DFT results

Crystal	Space group	Case	Functional	Calculated smallest direct gap [eV]	experimental value
Al3Ga2InP6	Pmm2	-	DD-PBE0	2.002	-
Ba2La4SO7	R3m	-	BLYP	3.514	-
MgZn2SSe2	Immm	-	HSE06 hybrid DFT	0.945	-
Bi2Cu2O2SSe	P4mm	under uniaxial strain of +2.4% in the [001] direction, other dimensions fixed	DFT-LDA	0.332	unstrained BiCuOS0.5Se0.5 (alloy, P4/nmm): band gap = 0.89 eV (infrared diffuse reflectance)